First-principles data

compound; space group; case; theory; remark; result; experiment
β-InSe; -; -; r2SCAN+D3(BJ); without LO-TO splitting; top zone-centre optical mode 229 cm⁻¹; highest zone-centre phonon = 227 cm⁻¹ (micro-Raman at room temperature)
ZrSiSe4; I4_1/a, tetragonal; -; HSE; -; volume 21.9 Å³ per atom; -
BaSrCa2Bi2O; I4mm, tetragonal; on the lattice of BaSrCa2Sb2O; GGA-PBEsol; -; calculated Eg^dir 0.408 eV; -
CsSrCaO6Cl; R3; -; HSE; doubtful; orientationally averaged effective hole mass (harmonic average) 5.636 m_e; -
Co2Ni2Cu3; Imm2, orthorhombic; -; PBEsol+DMFT; -; "largest screened d-shell local moment in the paramagnetic phase 1.228 μ_B; max. instantaneous d moment 1.699 μ_B; quasi-particle mass in units of the bare band mass 3.073"; -
Pd2BiTe; P-6m2, hexagonal; +2.4% uniaxial strain along [1-100]; MACE-MPA-0 (machine-learned potential); -; "total energy per atom referenced to zero strain 2.252 meV per atom; uniaxial tensile stress (negative in compression) 1.337 GPa"; -
C3H3IN2O3; P2_1/m, monoclinic; -; rVV10; without LO-TO splitting; top zone-centre optical mode 3107 cm⁻¹; -
HfZrSTeSe2; Pm, monoclinic; -2.25% biaxial strain in the (100) plane; rev-vdW-DF2; -; "D(E) averaged from about 0.2 eV below to about 0.2 eV above EF 0.198 states/eV per atom; total energy per atom referenced to zero strain 9.863 meV per atom; average in-plane stress (tensile positive) -2.597 GPa"; -
MnAu3Ga; P21/m; spins ferromagnetic; HSE; -; volume 16.9 Å³ per atom; -
C4H4I2HgN2; C2/c, monoclinic; -; rVV10; doubtful; orientationally averaged effective hole mass (harmonic average) 0.721 m_e; -
Cr2TaNbC4; Cmmm, orthorhombic; -; GGA-PBEsol; -; magnetic moment per atom 0.44 Bohr magnetons per atom; -
Ir4Rh2NiAl7; C2/m; -; HISS; -; D(E) averaged from about 0.4 eV below to about 0.4 eV above EF 0.241 states/eV per atom; -
C6Br6; P2_1/c, monoclinic; -; PET-MAD-S 1.6+D3(BJ) (machine-learned potential); -; volume 20.8 Å³ per atom; -
Al6PAs5; R3, rhombohedral; -; GGA-PBEsol; -; ΔEf -0.45 eV atom⁻¹; -
ZrCr2Se8; P-3m1, trigonal; -; r2SCAN+D3(BJ); -; volume 26.2 Å³ per atom; -
CdHg2ZnS4; P1, triclinic; -; r²SCAN; -; ΔEf -0.53 eV atom⁻¹; -